{"compound": "orthorhombic SrNd3Ni2O8", "space_group": "Amm2, #38", "method": "r²SCAN+U", "cell volume per atom [Å^3/atom]": 12.7}
{"compound": "monoclinic Ag2TiTe3", "space_group": "C2/m, #12", "method": "r²SCAN", "cell volume per atom [Å^3/atom]": 26.9}
{"compound": "orthorhombic Ba2CaBi2", "space_group": "Cmc2_1, #36", "method": "r²SCAN", "cell volume per atom [Å^3/atom]": 44.3}
{"compound": "AlB2-type manganese diboride", "space_group": "P6/mmm, #191", "method": "r²SCAN", "cell volume per atom [Å^3/atom]": 7.9, "measured": "volume 7.92 Å³/atom (diffraction)"}
{"compound": "rhombohedral Sc2GeTe", "space_group": "R-3m, #166", "method": "r²SCAN+rVV10", "cell volume per atom [Å^3/atom]": 23.1}
{"compound": "Li5Ni3Ti2O10", "space_group": "P-1", "method": "r²SCAN+U", "cell volume per atom [Å^3/atom]": 8.8}
{"compound": "Sr4CaO5", "space_group": "I4/m", "method": "r²SCAN", "cell volume per atom [Å^3/atom]": 16.5}
{"compound": "orthorhombic LaRh5Si2", "space_group": "Immm, #71", "method": "r²SCAN", "cell volume per atom [Å^3/atom]": 16.1}
{"compound": "cubic Mg6NiO8", "space_group": "Fm-3m, #225", "method": "r²SCAN+U", "cell volume per atom [Å^3/atom]": 9.6}
{"compound": "Th2CN", "space_group": "P4/mmm", "method": "r²SCAN", "cell volume per atom [Å^3/atom]": 18.4}
{"compound": "Er2Pd3Ga5", "space_group": "Cmc21", "method": "r²SCAN", "cell volume per atom [Å^3/atom]": 17.6}
{"compound": "rhombohedral AlGeSe3", "space_group": "R-3, #148", "method": "r²SCAN+D4", "cell volume per atom [Å^3/atom]": 23.3}
{"compound": "chalcopyrite silver indium diselenide", "method": "r²SCAN", "cell volume per atom [Å^3/atom]": 28.1, "measured": "volume 27.27 Å³/atom (diffraction)"}
{"compound": "Rb2MnF5", "space_group": "P4/mmm", "method": "r²SCAN", "cell volume per atom [Å^3/atom]": 19.0}
{"compound": "BaPtBi", "space_group": "P-6m2", "method": "GGA-PBEsol", "cell volume per atom [Å^3/atom]": 30.2}
{"compound": "ScRhGe", "space_group": "P-62m", "method": "r²SCAN", "cell volume per atom [Å^3/atom]": 16.4}